{"formula": "lanthanum palladium germanide (LaPd2Ge2)", "sg": "I4/mmm", "case": "-4.5% uniaxial deformation along [001]", "xc": "DFT-r2SCAN", "volume [Å³/atom]": 19}
{"formula": "cadmium indium oxide (CdIn2O4)", "sg": "Imma", "case": "+1.5% isotropic strain within the (001) plane", "xc": "MACE-MPA-0 (machine-learned potential)", "volume [Å³/atom]": 15, "experiment": "unstrained CdIn2O4 (Fd-3m): volume = 13.75 Å³/atom (diffraction)"}
{"formula": "rock-salt barium sulphide", "xc": "AM05", "volume [Å³/atom]": 32, "experiment": "volume = 32.58 Å³/atom (diffraction)"}
{"formula": "Li2NbAsO6", "sg": "R3", "case": "+3% uniaxial strain along [0001]", "xc": "DFT-PBEsol", "volume [Å³/atom]": 11}
{"formula": "AgHgAsTe3", "sg": "Cc", "xc": "r²SCAN+D3(BJ)", "volume [Å³/atom]": 29}
{"formula": "Ga4Al4As7Sb", "sg": "Pm", "xc": "DFT-PBEsol", "volume [Å³/atom]": 23}
{"formula": "Au-Hg-Pb compound AuHgPb8", "sg": "C222", "xc": "DFT-PBE", "volume [Å³/atom]": 31}
{"formula": "W2S3Se", "sg": "P3m1", "case": "+1.2% biaxial strain in the (0001) plane", "xc": "GFN1-xTB (tight binding)", "volume [Å³/atom]": 18}
{"formula": "strontium vanadium platinum oxide (Sr8VPt3O16)", "sg": "I-4", "xc": "PBE+U", "volume [Å³/atom]": 14}
{"formula": "Sc3RuC4", "sg": "Immm", "xc": "DFT (LDA)", "volume [Å³/atom]": 11, "experiment": "volume = 11.51 Å³/atom (293 K, diffraction)"}
{"formula": "corundum-type chromic oxide", "xc": "DFT-PBEsol", "volume [Å³/atom]": 9, "experiment": "volume = 9.62 Å³/atom (diffraction)"}
{"formula": "PbSi3C", "sg": "C2/m", "case": "P = 2 GPa", "xc": "rev-vdW-DF2", "volume [Å³/atom]": 18}
{"formula": "WRuN", "sg": "P4/nmm", "xc": "DFT-PBEsol", "volume [Å³/atom]": 11}
{"formula": "chromium iron silicide (CrFe12Si3)", "sg": "Pm-3m", "xc": "DFT-PBE", "volume [Å³/atom]": 11}
{"formula": "hafnium vanadium carbide (Hf3V3C4)", "sg": "P3m1", "xc": "DFT-PBEsol", "volume [Å³/atom]": 13}
{"formula": "CsCl-type MgPd", "xc": "EAM (force field)", "volume [Å³/atom]": 18, "experiment": "volume = 15.78 Å³/atom (diffraction)"}
{"formula": "Tl3NSe3", "sg": "R3m", "xc": "DFT-PBE", "volume [Å³/atom]": 28}
{"formula": "LiAgCO3", "sg": "Pm", "xc": "DFT-PBE", "volume [Å³/atom]": 13}
{"formula": "BaCaZr2O6", "sg": "Amm2", "xc": "DFT-PBEsol", "volume [Å³/atom]": 14}
{"formula": "CdZnSSe", "sg": "P3m1", "case": "+0.5% isotropic strain within the (0001) plane", "xc": "PET-OMat-S (machine-learned potential)", "volume [Å³/atom]": 25}
{"formula": "Ti4Al2CN", "sg": "P-3m1", "xc": "PET-OMat-S (machine-learned potential)", "volume [Å³/atom]": 14}
{"formula": "indium gallium phosphide (In2GaP3)", "sg": "Imm2", "case": "-0.75% uniaxial deformation along [100]", "xc": "PBE+D3", "volume [Å³/atom]": 24}
{"formula": "Pb2ZrTiO6", "sg": "P4/mmm", "case": "at 1.5 GPa", "xc": "DFT-PBEsol", "volume [Å³/atom]": 13}
{"formula": "tetradymite-type Sb2SeTe2", "sg": "R-3m", "case": "+2.25% biaxial strain in the (0001) plane", "xc": "rev-vdW-DF2", "volume [Å³/atom]": 33, "experiment": "unstrained Sb2SeTe2 (R-3m): volume = 30.32 Å³/atom (302 K, diffraction)"}